compound, symmetry, system, method, remark, result, observed
Ti5Pb4, "I4/mmm, No. 139", -, MACE-MPA-0 (machine-learned potential), without LO-TO splitting, highest phonon wavenumber at q = 0 (without LO–TO splitting) 200 1/cm, -
C2H6Hg2O6S2, "C2/c, No. 15", -, DFT-LDA, -, directionally averaged hole effective mass (harmonic mean) 2.048 mₑ, -
GePb10C3, "R3m, No. 160", -, DFT-LDA, -, average DOS within approximately ±0.4 eV of the Fermi level 0.477 states/eV per atom, -
CoAgCu2, "Pmm2, No. 25", -, SevenNet-0 (machine-learned potential), -, incompressibility 120 GPa, -
TaCo2, "Fd-3m, No. 227", at p = 3 GPa, MACE-MPA-0 (machine-learned potential), -, volume 13 Å³ per atom, TaCo2 (Fd-3m) at ambient pressure: volume 12.59 Å³/atom (diffraction)
HfTi5Fe4Cu2, "I4/mmm, No. 139", -, GGA-PBEsol, -, formation enthalpy -0.3 eV/atom, -
Sc2Pd2Pb, "P4/mbm, No. 127", -3% equibiaxial strain in (110), r²SCAN, -, strain energy 17.48 meV per atom; direction-averaged in-plane stress σip (positive for tension) -5.150 GPa, -
HgZn3Se3Te, "P3m1, No. 156", -, PET-OMat-S (machine-learned potential), -, minimum optical phonon frequency ω_min at the Γ point (imaginary modes negative) 22.85 1/cm, -
YHf2NbO8, "I-4m2, No. 119", -, r²SCAN, -, formation enthalpy -3.3 eV/atom, -
TaNbPd4, "Cmmm, No. 65", +2% equibiaxial strain in (001), DFT-LDA, -, average DOS within approximately ±0.2 eV of the Fermi level 0.664 states/eV per atom, -
C40 CrSi2, "P6_222, No. 180", [11-20] axis strained uniaxially by +1%, HSE, -, theoretical min. direct gap 1.618 eV; strain energy 1.408 meV per atom; applied uniaxial stress (σ > 0 for tension) 4.101 GPa, unstrained CrSi2 (P6222): smallest direct gap 0.67 eV (optical absorption)
Cd4ZnS5, "I-4m2, No. 119", -2.4% equibiaxial strain in (001), r²SCAN, -, volume 24 Å³ per atom, -
Sr2ZrPbO6, "Pmma, No. 51", -, HSE, -, volume 14 Å³ per atom, -
γ-GaSe, "R3m, No. 160", [11-20] axis strained uniaxially by +1.5%, r2SCAN+D3(BJ), -, volume 25 Å³ per atom, unstrained GaSe (P63/mmc): volume 24.13 Å³/atom (diffraction)
CrInTe4, "P2/m, No. 10", -, r²SCAN, -, average DOS within approximately ±0.4 eV of the Fermi level 0.425 states/eV per atom; maximum atom-resolved spin moment 2.773 Bohr magnetons, -
Cd3Hg2ZnSe6, "P3m1, No. 156", -, HSE, -, theoretical min. direct gap 0.735 eV, -
double perovskite Cs2NaYbCl6, -, -1.2% equibiaxial strain in (001), HSE, 4f levels left out, theoretical min. direct gap 6.838 eV; strain energy 1.402 meV per atom; direction-averaged in-plane stress σip (positive for tension) -0.550 GPa, -
TiWS2Se2, "P-3m1, No. 164", -, DFT-LDA, -, volume 19 Å³ per atom, -
Zr3WSe8, "R-3m, No. 166", -, TM, -, average DOS within approximately ±0.4 eV of the Fermi level 0.447 states/eV per atom, -
Hf3S, "P6_322, No. 182", -, mBEEF, -, average DOS within approximately ±0.2 eV of the Fermi level 0.511 states/eV per atom, -
Sc2Ni9Ga, P4/mmm, -, MACE-MPA-0 (machine-learned potential), -, "c44 94.82 GPa; polycrystalline Poisson's ratio ν (Hill average) 0.302; polycrystalline longitudinal sound velocity 5.723 km/s; speed of sound (shear waves, polycrystal) 3.050 km/s; Debye temperature (elastic) 438.7 K", -
Co3CuNi4, "P4/mmm, No. 123", -, GGA-PBEsol, -, formation enthalpy 0.0 eV/atom, -
Rb2CaMgSb2, "P-4m2, No. 115", [001] axis strained uniaxially by +0.5%, r²SCAN, -, volume 38 Å³ per atom, -
Zr2ScFe2Cu, I4mm, +1.2% biaxial strain in the (110) plane, PET-OMAD-S (machine-learned potential), -, volume 16 Å³ per atom, -
C7H5BrO2, "P2_1, No. 4", -, DD-r2SCANH, -, theoretical band gap 4.2 eV, -
IrCuN4, "Cmmm, No. 65", -, HISS, -, minimum optical phonon frequency ω_min at the Γ point (imaginary modes negative) -280.9 1/cm, -
Y5ZrZn6, "Immm, No. 71", -, HSE, -, average DOS within approximately ±0.4 eV of the Fermi level 0.640 states/eV per atom, -
LiSmPd2P2, "P-3m1, No. 164", -, r2SCAN+SOC, -, average DOS within approximately ±0.2 eV of the Fermi level 1.008 states/eV per atom; maximum atom-resolved spin moment 5.154 Bohr magnetons; largest absolute orbital contribution to an atom's magnetic moment 0.424 Bohr magnetons, -
PuI3, "P6_3/m, No. 176", -, GGA-PBEsol, -, mass per unit volume 7.316 g/cm³; average nearest-neighbor distance 3.158 Å; unit-cell parameter a 8.668 Å; c 4.358 Å; average nearest-neighbor distance at the 3-coordinate I site 3.253 Å, PuI3 (Cmcm): density 6.92 g/cm³
Rh2RuAl4, "R3m, No. 160", +2% equibiaxial strain in (0001), HISS, -, strain energy 10.38 meV per atom; direction-averaged in-plane stress σip (positive for tension) 5.453 GPa, -
Sr2MgGa2As4, C2/m, -, r²SCAN, -, formation enthalpy -0.8 eV/atom, -
Ba2LaNbO6, "C2/m, No. 12", "+3% strain along [010], no Poisson relaxation", GGA-PBEsol, -, theoretical band gap 3.1 eV, -